r²SCAN run on O5 V1 W1 [Pmn21], FM (remark: doubtful: it includes the strain energy of another functional's geometry) finished: formation enthalpy = -2.36 eV per atom
r²SCAN run on tin(II) oxide [Pmn21] (remark: doubtful: it includes the strain energy of another functional's geometry) finished: energy difference ΔE with respect to the Cmc21 phase = -60.03 meV/atom
PBEsol run on W2NbCrN4 [P3m1], +2% biaxial strain in the (0001) plane, other dimensions held finished: average DOS within approximately ±0.4 eV of the Fermi level = 0.511 states/eV per atom, strain energy = 19.77 meV/atom, average in-plane stress (tensile positive) = 15.56 GPa
MACE-MPA-0 (machine-learned potential) run on O6 Sr2 Ti1 Zr1 [P4/mmm] finished: bulk elastic modulus = 161 GPa
PBE0@PBE run on Cs1 I5 Pb1 Sn1 [Fmmm], uniaxial [010] strain of +1% finished: calculated E_g (direct) = 3.336 eV
PBE run on C5 Si4 Ta1 [R3m] finished: atomic volume = 11.3 A^3/atom
PBEsol run on Ba1 N8 Si6 [Imm2], strained +3.6% in shear between [001] and [010] finished: electron effective mass m* = 1.05 m₀
WC run on Co3 Cu1 [Cmmm] finished: average DOS within approximately ±0.2 eV of the Fermi level = 1.103 states/eV per atom, spin polarization around the Fermi energy = -71.25 %, largest atomic spin magnetic moment = 1.636 μ_B
rVV10 run on Fe1 O6 Sr2 Ti1 [P4/mmm], in the unit cell of Sr2RuFeO6 finished: magnetic moment per atom = 0.33 μ_B/atom
LAK run on Heusler TiCo2Sn finished: Fermi velocity averaged over the Fermi surface = 4.537 10⁵ m/s, largest atomic spin magnetic moment = 1.403 μ_B [observed: ordered moment = 1.03 μB (for Co, Moment per Co)]
vdW-DF-cx run on Ge1 Hf2 N8 Si2 Zr1 [C2] finished: calculated E_g (direct) = 1.766 eV
PET-OMat-S (machine-learned potential) run on C1 N2 Ru3 [Amm2] finished: formation enthalpy = 0.66 eV per atom
PBE run on La1 Ru4 Sb4 Y1 [C2/m], +1.5% uniaxial deformation along [001], cell otherwise fixed finished: calculated E_g = 0.00 eV
PBEsol run on TiP-type zirconium monoarsenide finished: bulk elastic modulus = 130 GPa
HSEsol run on Cl6 Mn1 Ti1, isolated sheet, isotropic in-plane strain of +2.4% finished: electron affinity = 5.37 eV
PBE run on Ge1 Si1 W1 [I4mm], (001)-plane biaxial strain: -3%, cell clamped out of plane finished: average DOS within approximately ±0.2 eV of the Fermi level = 0.166 states/eV per atom, Fermi velocity averaged over the Fermi surface = 5.359 10⁵ m/s
PET-OMAD-S (machine-learned potential) run on Lu1 Nb1 Si2 [Pmc21] finished: formation enthalpy = -0.70 eV per atom
PET-OMat-S (machine-learned potential) run on Bi1 Br6 Cs2 Li1 [P4/mmm] finished: elastic tensor component C44 = 3.22 GPa
vdW-DF-C09 run on Cu1 Ge1 Sb2 Te5 [P3m1], uniaxial [1-100] strain of -1% finished: calculated E_g = 0.00 eV
PW91 run on Co2 Hf1 Pd1 Si4 [Pm], ε_biax = -2.25% in the (010) plane finished: average DOS within approximately ±0.2 eV of the Fermi level = 0.482 states/eV per atom
PBE run on Cd1 Mg2 O5 Zn2 [R3m], ε_biax = +2.25% in the (10-10) plane finished: electron effective mass m* = 0.19 m₀
WC run on Hg3 Se1 Te2 [C222] finished: relative energy vs. I-4m2 ordering = -0.004 meV/atom
r²SCAN run on ferroelectric LiTaO3 [R3c] finished: atomic volume = 10.5 A^3/atom [observed: volume = 10.56 Å³/atom (diffraction)]
PBEsol run on calcite-type aluminium orthoborate finished: formation enthalpy = -2.83 eV per atom